Calculated properties

## LuRbF$_4$ (space group Pnma)
r2SCAN results
V/N: 16.4 Å³ per atom

## SrPbAl4O8 (space group Pmn21)
r2SCAN results
V/N: 14.0 Å³ per atom

## Be$_2$Ni (space group R3m)
r2SCAN results
V/N: 8.8 Å³ per atom

## In$_4$BaSe$_7$ (space group Pmn2$_1$)
r2SCAN results
V/N: 31.0 Å³ per atom

## HfSc$_2$B$_4$O (space group R$\bar{3}$m)
r2SCAN results
V/N: 10.2 Å³ per atom

## Al8Ti8Ta5Nb3O48 (space group Cm)
r2SCAN results
V/N: 10.3 Å³ per atom

## TaO (space group Pm$\bar{3}$m)
r2SCAN results
V/N: 12.4 Å³ per atom
experiment: TaO (Fm-3m): volume = 10.50 Å³/atom (diffraction)

## Cu$_3$GeTa$_2$NbO$_{11}$ (space group C2/c)
r2SCAN+U results
V/N: 11.1 Å³ per atom

## Ta$_2$Dy$_2$Pb$_3$SrO$_{12}$ (space group P2$_1$)
r2SCAN results
V/N: 14.5 Å³ per atom

## K2TlSb (space group Fm-3m)
r2SCAN+rVV10 results
V/N: 34.2 Å³ per atom

## Re$_4$W$_2$B$_3$ (space group Ima2)
r2SCAN+rVV10 results
V/N: 11.7 Å³ per atom

## La$_4$BaSi$_3$O$_{13}$ (space group P6$_3$)
r2SCAN results
V/N: 14.5 Å³ per atom

## Cs$_3$KNa$_2$Y$_2$O$_2$F$_{10}$ (space group C2/c)
r2SCAN+rVV10 results
V/N: 18.2 Å³ per atom

## Sc2Fe (space group P-1)
r2SCAN results
V/N: 19.8 Å³ per atom

## Mn$_4$CaO$_5$ (space group P$\bar{1}$)
r2SCAN+U results
V/N: 11.5 Å³ per atom

## BeLaB$_3$O$_7$ (space group Pc)
r2SCAN+rVV10 results
V/N: 8.4 Å³ per atom